Computed values

tetragonal bismuth vanadium oxide BiVO4 (P4/nbm), +2% biaxial strain in the (001) plane | PBEsol | strain component in the direction normal to (001) -1.947 %
cubic O6PbSrTiZr (F-43m) | PBEsol (remark: doubtful) | hole conductivity effective mass (directional harmonic mean) 1.428 m0
NbReS2Se2 (P3m1) | LDA (remark: doubtful: it includes the strain energy of another functional's geometry) | ΔEf -0.69 eV/atom
orthorhombic Hf-Zr-Mn compound Hf4Zr3Mn (Pmm2), +1.12% shear strain between [001] and [010] | BLYP | total magnetic moment per atom 0.42 μ_B/atom
orthorhombic cesium lutetium titanium oxide CsLuTi2O6 (Amm2) | r2SCAN | ΔEf -3.14 eV/atom
hexagonal silver aluminum oxide AgAlO2 (P63/mmc), +0.5% biaxial strain in the (0001) plane | PBEsol | strain energy Es 0.497 meV atom⁻¹ | avg. in-plane stress (+ = tension) 1.791 GPa
trigonal Ge2Sc2Se5 (P-3m1) | rev-vdW-DF2 | effective mass of electrons 0.24 m0
cubic barium titanium oxide BaTiO3 (Pm-3m), on the lattice of PbTiO3 | LDA | effective mass of electrons 0.52 m0 [measured: BaTiO3 (P4mm): electron mass 6.5 m_e (n-type)]
orthorhombic GeO8SiSn2 (Pmmm), -0.5% biaxial strain in the (001) plane | PBEsol | a 2.991 Å | cell parameter along the b axis 6.382 Å | unit-cell parameter c 6.548 Å | density ρ 6.192 g cm⁻³ | mean distance to the closest neighbouring atom 1.900 Å | distance from tin to the closest atom in its first coordination shell 1.976 Å
tetragonal barium iron tantalum oxide Ba2FeTaO6 (P4/mmm) | PET-OMat-S (machine-learned potential) (remark: not the ground state) | bulk modulus B 142 GPa
tetragonal magnesium telluride MgTe3 (P-421m) | PBE | ΔEf -0.25 eV/atom
CaZn6O7 (Imm2) | PBE | hole conductivity effective mass (directional harmonic mean) 1.230 m0
trigonal Al6N5P (P3m1) | PET-OMat-S (machine-learned potential) | bulk modulus B 153 GPa
ReO3-type AlF3 | PBE | V/N 12.1 Å³ per atom [measured: AlF3 (R-3c): volume 10.92 Å³/atom (diffraction)]
trigonal C2HfNb2Si (P3m1) | LDA+SOC | calculated electronic band gap 0.00 eV
trigonal C6Si5Sn (P3m1) | PET-OMat-S (machine-learned potential) | G_Hill 156.0 GPa | Young's modulus E in the Hill approximation 364.6 GPa | stiffness matrix element C11 397.7 GPa | stiffness matrix element C12 86.86 GPa | stiffness matrix element C13 51.03 GPa | stiffness matrix element C33 477.1 GPa
monoclinic B3N2P (Cm) | revPBE | calculated electronic band gap 0.90 eV
honeycomb IrNa2O3 | PBE | near-Fermi-level density of states (DOS, window half-width ≈ 0.4 eV) 0.461 states/eV per atom | near-EF spin polarization -43.24 % | largest on-site spin moment 0.625 Bohr magnetons [measured: ordered moment 0.22 μB (single crystal, for Ir, single-crystal neutron diffraction)]
tetragonal europium cobalt phosphide EuCo9P4 (I4/mcm) | PBE+U | ΔEf -0.40 eV/atom
monoclinic Hg5MnSe2Te4 (Cm) | revTPSS | near-Fermi-level density of states (DOS, window half-width ≈ 0.4 eV) 0.040 states/eV per atom | near-EF spin polarization 33.83 % | largest on-site spin moment 4.277 Bohr magnetons
orthorhombic Ti-Nb-Mo compound TiNbMo2 (Imm2) | LDA | near-Fermi-level density of states (DOS, window half-width ≈ 0.2 eV) 0.838 states/eV per atom
PtPd2 (Cmmm) | WC | V/N 14.7 Å³ per atom
YSc4GaN6 (Cmmm) | PBEsol (remark: doubtful: the gap is so narrow that the bands may be crossed or inverted) | calculated minimum vertical band gap 0.283 eV
LiOH (P4/nmm) | PBE+D3(BJ) | lowest optical-branch frequency at the BZ center (negative for an imaginary mode) 289.0 cm^-1 | mean electronic dielectric constant ε∞ 2.372 | n∞ (orientational average) 1.540 | double refraction (ne − no) -0.040 [measured: refractive index 1.46 (tetragonal, at 589 nm, single value for anisotropic crystal)]
trigonal zirconium indium sulfide Zr2InS3 (P-3m1), +0.8% biaxial strain in the (10-10) plane | PBE | near-Fermi-level density of states (DOS, window half-width ≈ 0.2 eV) 0.480 states/eV per atom | strain energy Es 0.651 meV atom⁻¹ | avg. in-plane stress (+ = tension) 0.615 GPa
orthorhombic Al4As3Sb (Pmm2), -0.8% biaxial strain in the (100) plane | GFN1-xTB (tight binding) | V/N 22.3 Å³ per atom
Pb3SnO4 (Pm), +1% biaxial strain in the (001) plane | LDA (remark: doubtful) | hole conductivity effective mass (directional harmonic mean) 0.994 m0
tetragonal Na-Al-Ga compound NaAlGa (P4/nmm) | PBEsol (remark: doubtful) | unit-cell parameter c 7.818 Å | Ga-site bond length averaged over the 4 nearest neighbours 2.699 Å
InAlP2 (P-4m2), -0.8% biaxial strain in the (001) plane | LDA | calculated minimum vertical band gap 1.733 eV [measured: Al0.5In0.5P (alloy, F-43m): smallest direct gap 2.69 eV (film, 5 K)]
NiCr2O4 (Fd-3m) | r2SCAN | V/N 10.2 Å³ per atom [measured: volume 10.24 Å³/atom (302 K, diffraction)]
SrZrSe3 (P63/mmc) | PBE (remark: doubtful: it includes the strain energy of another functional's geometry) | ΔEf -1.47 eV/atom
CoPt2Al (P3m1), at 10 GPa | r2SCAN | total magnetic moment per atom 0.44 μ_B/atom